Benchmark for Er2MoO6 (C2/c)

### Volume
| source | value | notes |
|---|---|---|
| DFT-HSE06 | 12.39 Å³/atom | calculated |
| DFT-r2SCAN | 12.35 Å³/atom | calculated |
| lab | 12.58 Å³/atom | diffraction |